Calculated properties

Compound, Space group, System, Functional, Remark, Result, experiment
Al2PAs, R3m, on the lattice of Ga2PAs, PBEsol, -, harmonic average of the effective mass of holes over crystal directions 0.282 m0; arithmetic mean of the Voigt and Reuss shear moduli 42.57 GPa; Hill-averaged Young's modulus 109.3 GPa; elastic stiffness coefficient c11 149.9 GPa; elastic stiffness coefficient c12 56.24 GPa, -
NaAgGeS3, "P21, #4", -, PBE, -, electron effective mass 0.28 m0, -
KNaCo4Se4, "C2/m, #12", "+1.5% biaxial strain in the (001) plane, other dimensions held", PBE, -, average DOS within approximately ±0.2 eV of the Fermi level 0.785 states/eV per atom; spin polarization P close to the Fermi level 30.35 %; largest on-site spin moment 1.005 μ_B; E(ε) − E(0) 2.285 meV per atom; avg. in-plane stress (+ = tension) 1.395 GPa, -
MgInAlO4, "Imma, #74", -1.5% biaxial strain in the (001) plane, r2SCAN, -, harmonic average of the effective mass of holes over crystal directions 1.488 m0; E(ε) − E(0) 3.766 meV per atom; avg. in-plane stress (+ = tension) -3.527 GPa, -
Ga3Al3As2Sb4, Cm, -1.6% biaxial strain in the (100) plane, PBEsol, doubtful: the gap is so narrow that the bands may be inverted, harmonic average of the effective mass of holes over crystal directions 0.153 m0, -
GaVTe4, "P-6m2, #187", on the lattice of AlVTe4, vdW-DF-cx, -, average DOS within approximately ±0.2 eV of the Fermi level 0.744 states/eV per atom; spin polarization P close to the Fermi level -23.45 %; largest on-site spin moment 0.751 μ_B, -
niobium diselenide, -, "2D sheet, +1.5% uniaxial strain in its plane, at right angles to a shortest lattice vector, other dimensions held", MACE-MPA-0 (machine-learned potential), -, frequency of the lowest Γ-point optical mode (negative values denote imaginary frequencies) 110.0 cm-1, -
VPt3, Pm-3m, -1.5% biaxial strain in the (111) plane, WC, -, total magnetic moment per atom 0.32 μB/atom, "unstrained VPt3 (Pm-3m): saturation moment per atom 0.025 μB (4.2 K, high-field magnetization to 150 kOe)"